First-principles data

When LaB2C2 (P4/mbm) (+1.5% uniaxial strain along [110]) is calculated with DFT (PBEsol), the calculated band gap is 0.00 eV.
When tetragonal Pt-Cu-Al compound Pt2CuAl (P4/mmm) (+3.6% [001] uniaxial strain, lateral dimensions fixed) is calculated with DFT (PBEsol), the mean nearest-neighbor separation is 2.679 Å, the minimum distance from Cu to its nearest neighbors is 2.679 Å and the longest Cu bond length in the first coordination shell is 2.789 Å.
Measurements on WO3 (Pm-3m) find a = 3.772 Å (powder). Measurements on WO3 (P21/c) find a density of 7.16 g/cm³ (crystalline, approximate). We ran DFT (PBE) on cubic tungsten(VI) oxide and found that its mass per unit volume is 6.899 g/cm3, its mean nearest-neighbor separation is 1.911 Å, its cell parameter a is 3.821 Å and its closest interatomic contact involving tungsten is 1.911 Å.
When monoclinic OsIrTe4 (osmium iridium telluride) (P2/m) is calculated with rVV10, the softest optical mode frequency at q = 0 (negative if unstable) is -54.52 cm^-1.